DFT results

Sr2PdAuZn2 (Pmc21) was studied in r2SCAN+D3(BJ), where its cell volume per atom equals 22.4 Å³/atom.
Ca2PoTe (P4/mmm) was studied in PBEsol, where its cell volume per atom equals 32.4 Å³/atom.
Ba2TaS2Se2 (I4/mmm) was studied in r2SCAN+rVV10, where its cell volume per atom equals 26.9 Å³/atom.
Within HISS, YZrTiNi9 (R3m) is found to have a cell volume per atom of 12.9 Å³/atom.
Pt5Cu3 (R-3m) was studied in BEEF-vdW, where its cell volume per atom equals 14.7 Å³/atom.
Within LDA, ZrPdHg2 (P4/mmm) is found to have a cell volume per atom of 18.7 Å³/atom.
Within PBEsol, BaLaTi2O6 (P4/mmm) is found to have a cell volume per atom of 12.2 Å³/atom.
Hf3Ru2NiGa2Al (Amm2) was studied in r2SCAN, where its cell volume per atom equals 16.1 Å³/atom.
Within r2SCAN, Rb2CaZn2SeS3 (Cm) is found to have a cell volume per atom of 25.9 Å³/atom.
Ni2AlB2 (P2/m) was studied in PBEsol, where its cell volume per atom equals 9.1 Å³/atom.
Within HSE06, Ag2GaAlTe4 (Fmm2) is found to have a cell volume per atom of 30.8 Å³/atom.
Within MACE-MPA-0 (machine-learned potential), NbTi2SiC4 (Pm) (remark: doubtful: the cells may differ in a second way, such as a distortion that only some of them made, so their differences needn't come from the stated change) is found to have a cell volume per atom of 11.6 Å³/atom.
La5Tl3 (I4/mcm) was studied in PET-OMAD-S (machine-learned potential), where its cell volume per atom equals 31.1 Å³/atom.
Ni6InGaN (F-43m) was studied in vdW-DF3-opt1, where its cell volume per atom equals 11.2 Å³/atom.
Li3ScBi2 (C2/m) was studied in PBEsol, where its cell volume per atom equals 20.4 Å³/atom.
Within PET-OMat-S (machine-learned potential), MgGa12 (Im-3) is found to have a cell volume per atom of 19.2 Å³/atom.
GaIn3Sb2PAs (Pm) was studied in PBEsol, where its cell volume per atom equals 29.1 Å³/atom.
GeSi2O6 (C2/c) was studied in MACE-MPA-0 (machine-learned potential), where its cell volume per atom equals 15.0 Å³/atom.
Within PET-OMAD-S (machine-learned potential), AlB2AsPSb (Cm) is found to have a cell volume per atom of 17.3 Å³/atom.
Measurements on K3ZnH5 (I4/mcm) find a volume of 17.83 Å³/atom (diffraction). K3ZnH5 (I4/mcm) was studied in PET-OMAD-S (machine-learned potential), where its cell volume per atom equals 16.7 Å³/atom.
Within r2SCAN, Co8LiZn3Ge4 (I4/mmm) is found to have a cell volume per atom of 11.4 Å³/atom.
Ta8PdPt (P-1) was studied in HSE06, where its cell volume per atom equals 17.4 Å³/atom.
Within HSE06, Cs3TeO4F (P-43m) is found to have a cell volume per atom of 26.7 Å³/atom.
Experimentally, PdHg (P4/mmm) has a volume of 16.91 Å³/atom (diffraction). Within PBEsol, potarite (PdHg) (P4/mmm) is found to have a cell volume per atom of 17.1 Å³/atom.
Within HSE06, InAg (Pmma) is found to have a cell volume per atom of 20.7 Å³/atom.
Within r2SCAN, Sc3Ru2Au (P4/mmm) is found to have a cell volume per atom of 17.3 Å³/atom.
Mg3Pd2Au4Zn3 (Imm2) was studied in PBEsol, where its cell volume per atom equals 15.6 Å³/atom.
Within PET-OMAD-S+D3(BJ) (machine-learned potential), SnBiSe3 (R-3) is found to have a cell volume per atom of 26.5 Å³/atom.
Within SevenNet-l3i5 (machine-learned potential), BaAg2VSe2S2 (C2) is found to have a cell volume per atom of 26.0 Å³/atom.
NaTiAlTaO6 (R3) was studied in PBEsol0, where its cell volume per atom equals 11.3 Å³/atom.
Within PBEsol, Hf2RuAl3 (P63/mmc) is found to have a cell volume per atom of 16.5 Å³/atom.
Experiment gives ZnSnAs2 (I-42d) a volume of 25.04 Å³/atom (diffraction). Within PBEsol, chalcopyrite ZnSnAs2 (I-42d) is found to have a cell volume per atom of 25.0 Å³/atom.